- MgScIrCu (space group F-43m): PBEsol DOS near E_F (about ±0.2 eV) 0.545 states/eV per atom, average Fermi velocity 4.968 10⁵ m/s, G_Hill 41.47 GPa, VRH Young's modulus 112.1 GPa, elastic stiffness coefficient c11 151.5 GPa, elastic stiffness coefficient c12 112.8 GPa
- VTiSn2C4 (space group P3m1): r²SCAN+rVV10 ΔE_f 0.38 eV/atom
- CdPbSeTe (space group P3m1): LDA hole conductivity effective mass (directional harmonic mean) 0.511 m_e
- L21 ScPd2In: optB88-vdW lowest zone-centre optic mode frequency (negative when imaginary) 96.01 1/cm
- Sr4ZnIn (space group P4/mmm): PBEsol ρ_0λ within the basal plane 20.92 10⁻¹⁶ Ω m², out-of-plane (c-axis) ρλ product 30.79 10⁻¹⁶ Ω m², ν_VRH 0.210, longitudinal sound speed in the polycrystalline material 3.135 km s⁻¹, transverse acoustic velocity v_T in polycrystalline form 1.899 km s⁻¹, θ_D^el 187.5 K
- Mg2BeZnS4 (space group R3m): HSE06 computed energy gap 4.07 eV
- ZrTi2Pd3Zn6 (space group Imm2): PET-MAD-S 1.6 (machine-learned potential) (remark: without LO-TO splitting) highest phonon wavenumber at q = 0 (without LO–TO splitting) 256 1/cm
- Hf2TiSe3Te3 (space group P3m1), at 1.5 GPa: r²SCAN+D3(BJ) relative change in volume ΔV/V_0 -4.426 %
- B1 magnesium telluride: HSE06 V/N 26.0 A^3/atom [experiment: MgTe (P63mc): volume = 32.42 Å³/atom (diffraction)]
- KAlSbH (space group R3m), +2% biaxial strain in the (0001) plane, other dimensions held: r²SCAN strain energy per atom 5.747 meV/atom, mean in-plane stress σ_∥ (positive = tensile) 1.684 GPa
- Ge2SnN4 (space group R3m): r²SCAN ρ 6.882 g/cc, mean nearest-neighbour distance 1.979 Å, lattice parameter along the a axis 5.998 Å, unit-cell parameter c 14.87 Å, avg. 1NN shell distance (Sn site) 2.087 Å
- HfAuMg2 (space group F-43m): r²SCAN ΔE_f -0.21 eV/atom
- LaH2Br (space group R-3m), at 3 GPa: r²SCAN+D3(BJ) computed energy gap 2.70 eV
- AlBiO3 (space group C2/m), +2% biaxial strain in the (001) plane: evGW0@r²SCAN computed energy gap 4.23 eV
- La3Zn2 (space group I4/mmm): HSE06 V/N 29.5 A^3/atom
- Lu2ScBiO6 (space group R3): MACE-MPA-0+D3(BJ) (machine-learned potential) compression modulus 150 GPa